Simulation summary

We ran vdW-DF-cx on Nb1 S3 Se1 W1 (No. 1) and found that its density of electronic states g(E) within roughly 0.4 eV on either side of the Fermi level is 0.471 states/eV per atom. When As1 Cd1 P1 Sn1 (No. 9) is calculated with r2SCAN, the cell volume per atom is 26.9 Å³ per atom. We ran rVV10 on a neutral W vacancy (next to 2 Se, 4 Te and 2 W) in Mo2 Se1 Te7 W2 (No. 6) (24-atom cell, from the pure elements) and found that its energy of formation is 1.59 eV. When a (010)-oriented surface of Ge1 Si1 Th2 (No. 26) (17.6 Å film) is calculated with r2SCAN, the specific surface energy is 1.51 J m⁻². When a (001)-oriented surface of Ni1 Pd1 Si2 (No. 11) (11.7 Å film) is calculated with PBE, the density of electronic states g(E) within roughly 0.2 eV on either side of the Fermi level is 0.444 states/eV per atom. We ran SevenNet-l3i5 (machine-learned potential) on N substituting for O in MgO (Fm-3m) (1 in 16) and found that its substitutional energy is 5.51 eV. When a 2D sheet of S7 Se1 Sn4 (No. 8) (1 layer) is calculated with MACE-MPA-0+D3(BJ) (machine-learned potential), the E_form is -0.44 eV/atom. As measured, CuGaSe2 (I-42d) has a band gap of 1.68 eV (chalcopyrite, 300 K). We ran PBEsol on chalcopyrite CuGaSe2 (I-42d) (remark: doubtful: the gap is so narrow that the bands may be crossed or inverted) and found that its calculated minimum vertical band gap is 0.097 eV. When Ag1 Al2 Ti1 (No. 123) is calculated with PBEsol, the density of electronic states g(E) within roughly 0.4 eV on either side of the Fermi level is 0.512 states/eV per atom. We ran PBE on B2 Nb1 Sc1 (No. 31) and found that its E_form is -0.62 eV/atom. When undoped In2Ge2O7 (C2/m) is measured, the band gap is 4.43 eV. We ran HSE06@PBE on neutral interstitial O in pyrochlore indium digermanate (44-atom cell) and found that its calculated largest eigenvalue gap in the neighborhood of the Fermi level is 3.385 eV and its calculated E_gap (HOMO-LUMO) is 3.385 eV. We ran r2SCAN on Al3 As5 Ga1 In2 Sb1 (No. 8) and found that its density is 4.735 g/cm^3, its average distance from each atom to its closest neighbor is 2.501 Å, its unit cell dimension a is 13.82 Å, its lattice parameter b is 4.170 Å, its unit cell dimension c is 11.80 Å and its lattice parameter β (conventional cell) is 115.4 degrees. When Al1 C3 N3 Ti8 V1 (No. 156) is calculated with PBE, the cell volume per atom is 11.6 Å³ per atom. We ran PBE on Cs1 O2 Rb1 (No. 44) (remark: doubtful: it includes the strain energy of another functional's geometry) and found that its E_form is -1.00 eV/atom. We ran PBE on N on the O site (site 1 of 2) in Ni1 O6 Ti3 (No. 146) (8.33% N) (remark: doubtful: the run may have ended in a false, metastable or unconverged electronic or spin state) and found that its net spin magnetization integrated over the cell is 0.939 μ_B and its highest spin moment of any atom is 1.135 μ_B. We ran PBEsol on a (110)-oriented surface of hafnium titanate (No. 109) (9.4 Å film) and found that its average distance from each atom to its closest neighbor is 1.887 Å, its separation of the film's two opposite outermost atomic planes is 9.016 Å and its shortest interatomic distance d_min is 1.803 Å. Experiment gives Cr1 Nb1 P1 (Pnma) a = 6.228, b = 3.526, c = 7.378 Å (orthorhombic TiNiSi-type, single crystal, 300 K, Pnma setting, single-crystal x-ray diffraction, on the paper's own axes). When Cr1 Nb1 P1 (No. 62) is calculated with PBE, the unit cell dimension a is 6.268 Å, the lattice parameter b is 3.535 Å, the unit cell dimension c is 7.381 Å, the density is 7.142 g/cm^3, the average distance from each atom to its closest neighbor is 2.418 Å and the shortest interatomic distance d_min is 2.327 Å. We ran PBEsol on a (010) film of Zn2Al3 (about 14 Å thick ({110} on the underlying cubic axes), with Sn for the outermost Al) and found that its WF is 4.03 eV. We ran PBEsol on Ge7 Si1 (No. 38) and found that its unit cell dimension a is 4.005 Å, its lattice parameter b is 7.989 Å and its unit cell dimension c is 11.28 Å. We ran PBEsol on a (11-20)-oriented surface of Al1 In1 N3 Y1 (No. 156) (9.7 Å film) and found that its IP is 3.80 eV. We ran PBEsol on a (0001)-cut slab of Ir1 Ru2 (about 13 Å thick ({111} on the underlying cubic axes), with Co for the outermost Ru) and found that its density of electronic states g(E) within roughly 0.2 eV on either side of the Fermi level is 1.281 states/eV per atom, its spin polarization near E_F is -35.22 % and its highest spin moment of any atom is 1.764 μ_B. We ran TASK on Ag on the Sr site in rock-salt strontia (No. 225) (25% Ag) (remark: doubtful) and found that its net spin magnetization integrated over the cell is 0.166 μ_B and its highest spin moment of any atom is 0.049 μ_B. In the lab, bulk LiNbO3 (R3c) shows a smallest direct gap of 3.9 eV (single crystal, 298 K, direct transition). When a (11-20)-oriented surface of rhombohedral LN (No. 161) (5.1 Å film) is calculated with HSE06@PBE, the calculated minimum vertical band gap is 5.528 eV. We ran PBE on a (110)-oriented surface of chalcopyrite zinc silicon diphosphide (No. 122) (5.7 Å film) and found that its specific surface energy is 0.84 J m⁻².